Calculated properties

[HSE06 hybrid DFT] orthorhombic calcium manganate: calculated band gap = 2.64 eV; vs experimental value: optical gap 1.55 eV (at room temperature, from the onset of optical conductivity)
[r2SCAN+rVV10] Ca₂Pt in I4/mcm: volume = 26.0 Å³/atom
[DFT (PBEsol)] CsLuSc2Zr2N6 in P-3m1: formation energy = -1.67 eV/atom
[HSE06 hybrid DFT] Fe(SO₄)F (iron fluorosulfate) in C2/c: volume = 12.1 Å³/atom
[r2SCAN meta-GGA] Hf₂V₂Si₃(111) slab in P2₁/c: work function = 3.86 eV
[rev-vdW-DF2] IrTe₂ (iridium ditelluride) in P3̄m1: volume = 24.6 Å³/atom; vs experimental value: IrTe2 (C2): volume 23.77 Å³/atom (100 K, diffraction)
[r2SCAN+rVV10] Na₂CaBr₄ in I4/mmm: hole self-trapping energy = 0.54 eV, depth of the self-trapped hole's level = 1.83 eV, hole hopping barrier = 0.11 eV
[r2SCAN meta-GGA] PrFeB₄ in Pbam (remark: 4f moments left out): largest atomic moment = 2.22 μB, magnetisation = 0.36 T, size of the spin polarisation at Fermi level = 27 %, lead of parallel spins over the best other order = 8.5 meV per magnetic atom
[r2SCAN meta-GGA] Na₃LiP₄O₁₂ in C2: volume = 12.2 Å³/atom
[r2SCAN meta-GGA] Sc₂MnAl₃(101̄1) slab in R3̄m: surface energy = 1.56 J/m2
[HSE06 hybrid DFT] CrZr₆Cl₁₂ in R3̄: calculated band gap = 1.88 eV
[HSE06 hybrid DFT] FeW4(N3)23NF in P1: calculated band gap = 1.82 eV
[HSE06 hybrid DFT] RbNb₃Mo₂O₁₄ in Imm2: calculated band gap = 2.56 eV
[r2SCAN meta-GGA] Ag₂Nb₂O₇(0001) slab in R3m: surface energy = 0.53 J/m2
[HSE06 hybrid DFT] RbPb₂I₂Br₃ in I4̄2m: calculated least direct gap = 3.43 eV, calculated band gap with spin-orbit coupling = 2.64 eV
[revTPSS] In₈Ge₇O₂₄(CO₄) in P1: density = 5.60 g/cm³